Simulation summary

| Compound | Space group | Case | expt. | Functional | Result |
|---|---|---|---|---|---|
| beta-lutetium pyrosilicate | - | - | linear thermal expansion coefficient 5.4 10⁻⁶/K (polycrystal, 295 to 1523 K, dilatometry up to 1250 °C) | GGA-PBEsol | PBEsol orientation-averaged coefficient of linear thermal expansion α at 300 K in the full quasiharmonic approximation 2.0 ppm/°C; PBEsol share of the thermal expansion from γ > 0 modes offset by γ < 0 modes at 300 K 40 % |
| Bi3TaO7 | C2221, no. 20 | - | - | HSE06, on the structure from r²SCAN+rVV10, of the electrons alone, at long wavelengths | Δn (HSE06) 0.044; index of refraction calculated with HSE06 2.377 |
| LuBeCrO4 | Pnma, no. 62 | - | - | r²SCAN | ΔEf -2.9 eV atom⁻¹ |
| TiNb4MoSn2 | R3m, no. 160 | - | - | r²SCAN | volume 18 Å^3/atom |
| MgNb2O4 | Pnnm, no. 58 | - | - | r²SCAN | mean linear thermal expansion coefficient at 300 K within the full quasi-harmonic approximation (r2SCAN) 6.7 ppm/°C; fraction of the positive contribution to thermal expansion canceled by modes with negative Grüneisen parameters at 300 K (r2SCAN) 0.00 %; ratio of lattice thermal conductivity to coefficient of linear thermal expansion at 300 K (r2SCAN) 4.52 MW/m |
| ordered K2Te1.5S1.5 | P1, no. 1 | - | - | r²SCAN+rVV10 | ρ_calc 3.41 g/cm3; energy above the convex hull of competing phases 23 meV atom⁻¹; cohesive energy 2.97 eV atom⁻¹ |
| Gd8Sc8W7TeO48 | P1, no. 1 | - | - | r²SCAN with the gap of HSE06, with independent particles | imaginary refractive index k of the film at 193 nm 1.12; n_film(193 nm) 2.18 |
| ZrGe | Cmcm | spin-orbit: if heavy | - | anisotropic Eliashberg theory in r²SCAN | superconducting transition temperature from anisotropic Eliashberg theory in r2SCAN, including any correction for spin-orbit coupling 0.0 K |
| TiTaN2 | P63/mmc | - | - | r²SCAN | net transport spin polarization along the majority-spin direction 12 %; ωp,min over all directions 3.91 eV; maximum directional plasma frequency ωp,max 4.85 eV; resistivity scaling figure of merit ρ0 × λ 11.1 10⁻¹⁶ Ω m²; (ρλ)_min (best transport axis) 8.4 10⁻¹⁶ Ω m²; (ρλ)_max (worst axis) 13.3 10⁻¹⁶ Ω m² |
| TaVO5 | Pnma, no. 62 | element: V | - | a learned potential, harmonic, on a structure that the potential relaxed and DFT didn't | wavenumber of the lowest-lying q = 0 optical phonon computed with an ML potential (negative for an unstable mode) -36 cm⁻¹; ω_max(Γ) (MLIP, no LO-TO splitting) 1088 cm⁻¹; lowest phonon frequency at cell-doubling wavevectors from a machine-learning potential (negative if imaginary) -39 cm⁻¹; frequency of the most unstable phonon mode with a machine-learned interatomic potential (negative, or 0 if all modes are stable) -39 cm⁻¹; maximum phonon frequency (machine-learning potential) 1089 cm⁻¹ |
| Li19Cu2Zn3Si8 | P-6m2 | - | - | r²SCAN | median-to-maximum ratio of the plasma frequencies along the three principal axes 1; fraction of incident solar radiation absorbed by a flat surface 55 %; visible light transmission (VLT) at 10 nm film thickness 45 %; plasmonic figure of merit −ε′/ε″ at 633 nm 0.00; reflectance (633 nm) 32 %; difference in reflectivity between polarization directions at a wavelength of 633 nm 5 points |
| TiRuP | P-62m | (11-20) surface | - | r²SCAN+rVV10 | E_surf 2.4 J/m2 |
| LuGaO3 (110) surface | P21/c, no. 14 | - | - | r²SCAN | E_surf 1.2 J/m2 |
| SrLa2Be2P4ON10 | P4bm, no. 100 | - | - | r²SCAN | ΔEf -1.4 eV atom⁻¹ |
| HgZnI4 | I41cd | - | - | r²SCAN | theoretical bandgap 2.1 eV |
| Ti3InN | Pm-3m | - | - | GGA-PBEsol | G 31 GPa; tensile modulus 88 GPa |